DFT results

Ag$_2$HgSiTe$_4$ in No. 121 by DFT (PBEsol) => formation energy -0.06 eV per atom
sillimanite (Al$_2$SiO$_5$), -3% biaxial strain in the (100) plane by DFT (PBEsol) => lattice constant a 7.939 Å, lattice constant b 5.616 Å, lattice constant c 7.292 Å, density 3.310 g/cm³, mean distance to the nearest neighbour 1.671 Å, shortest distance from O to its first shell of neighbours 1.583 Å; vs measured: Al2SiO5 (Pnma): a = 7.675, b = 5.775, c = 7.486 Å (diffraction, on the paper's own axes); unstrained Al2SiO5 (sillimanite, Pnma): density = 3.25 g/cm³ (293 K)
wurtzite CdO in No. 186 by DFT (PBE) (remark: without LO-TO splitting) => highest zone-center phonon 422 cm⁻¹; vs measured: CdO (rocksalt, Fm-3m): highest zone-centre phonon = 262 cm⁻¹ (infrared measurements)
monoclinic InGaO$_3$ in No. 12, -0.5% uniaxial strain along [010] by PBE+D4 => volume 12.7 Å³ per atom; vs measured: unstrained InGaO3 (P63/mmc): volume = 11.42 Å³/atom (diffraction)
rock-salt AlAs in Fm-3m by DFT (PBE) => bulk modulus 83 GPa; vs measured: AlAs (F-43m): bulk modulus = 77.2 GPa
Sr$_2$CdTeS$_6$ in No. 87 by PET-OMat-S (machine-learned potential) => lowest optical phonon at the zone centre (negative if imaginary) -150.4 cm⁻¹
HfTiN in Pmn21, +1.6% uniaxial strain along [010] by PET-OMat-S (machine-learned potential) => volume 14.1 Å³ per atom
ordered In$_{0.75}$Al$_{0.25}$N in No. 6, -2.25% uniaxial strain along [010] by PET-MAD-S 1.6 (machine-learned potential) => energy relative to the unstrained cell 4.465 meV/atom, uniaxial stress, positive in tension -4.493 GPa
TiSiC$_2$ in No. 160, -0.75% biaxial strain in the (0001) plane by PET-OMat-S+D3(BJ) (machine-learned potential) (remark: without LO-TO splitting) => highest zone-center phonon 764 cm⁻¹
W3MoO12 in Pmm2, -4.5% biaxial strain in the (001) plane, other dimensions held by HSE06@PBE => calculated smallest direct gap 1.978 eV
B2 MgPd by DFT (r2SCAN) => volume 15.7 Å³ per atom; vs measured: volume = 15.78 Å³/atom (diffraction)
BaSrZn2O2S2 in Amm2, -1.5% biaxial strain in the (001) plane by DFT (PBEsol) => hole mass (harmonic mean over directions) 0.632 m_e, energy relative to the unstrained cell 3.509 meV/atom, mean in-plane stress, positive in tension -2.114 GPa
InSe, sheet by MACE-MPA-0 (machine-learned potential) => mean in-plane Young's modulus of the sheet 47.33 N/m
2H-WSe$_2$ in No. 194, -3.6% biaxial strain in the (0001) plane by optB88-vdW => volume 20.4 Å³ per atom; vs measured: unstrained WSe2 (P63/mmc): volume = 20.15 Å³/atom (diffraction)
Zr$_5$VN$_6$ in No. 12 by DFT (PBEsol) => density 7.184 g/cm³, mean distance to the nearest neighbour 2.214 Å, lattice constant a 10.04 Å, lattice constant b 4.514 Å, lattice constant c 6.353 Å, β of the conventional cell 108.4 °
CoPtCu in No. 156, -0.8% biaxial strain in the (0001) plane by EAM (force field) => volume 12.3 Å³ per atom
TiAl3-type TaGa$_3$ by DFT (PBEsol) => lowest optical phonon at the zone centre (negative if imaginary) 98.17 cm⁻¹
alpha-ZnSO$_4$, -3% biaxial strain in the (100) plane by DFT (PBE) => longest distance from Zn to its first shell of neighbours 2.266 Å, strain normal to the (100) plane 2.055 %
Ga$_4$Al$_2$P$_3$As$_3$ in No. 115 by DFT (PBE) => electron effective mass 0.09 electron masses
Pb$_5$SnS$_4$Se$_2$ in No. 1, +1% biaxial strain in the (001) plane by B3LYP => calculated smallest direct gap 1.131 eV
AgBGe in No. 194 by BLYP (remark: doubtful: it relaxed to a cell whose proportions differ from the given one's by over 8%) => formation energy 0.57 eV per atom
NaMn$_3$Co$_4$O$_{12}$ in No. 204 by PBE+U => lattice constant a 7.292 Å
MoFeP in Pnma, +1.5% uniaxial strain along [001] by DFT (PBEsol) => calculated band gap 0.00 eV
FeOF in No. 31, -3.6% biaxial strain in the (001) plane, other dimensions held by DFT (r2SCAN) (remark: doubtful) => energy relative to the unstrained cell 33.96 meV/atom
LuF$_3$ in No. 164, +3% shear strain between [1-100] and [11-20] by PBE0@PBE => calculated band gap 10.73 eV
BiVN2F2 in Cmmm by hybrid DFT (HSE06) => magnetic moment 0.28 μB per atom
ordered Ga$_{0.625}$Al$_{0.375}$N in No. 8, +1.2% biaxial strain in the (001) plane by MACE-MPA-0 (machine-learned potential) => volume 11.5 Å³ per atom
Cd$_5$Zn$_2$S$_7$ in No. 160 by DFT (LDA) => formation energy -0.72 eV per atom
GePb$_2$C$_2$Sn in No. 156 by SCAN (remark: doubtful: it includes the strain energy of another functional's geometry) => formation energy 1.10 eV per atom
PtCoGeSi in No. 26 by DFT (PBEsol) (remark: doubtful: it includes the strain energy of another functional's geometry) => formation energy -0.54 eV per atom
Zn$_2$Ga$_2$S$_5$ in No. 164 by PBE+D3(BJ) => formation energy -0.64 eV per atom
cubic PbZrO$_3$ in No. 221 by DFT (PBE) => Poisson's ratio (Hill average) 0.283, longitudinal speed of sound in a polycrystal 5.806 km/s, transverse speed of sound in a polycrystal 3.193 km/s, elastic Debye temperature 432.9 K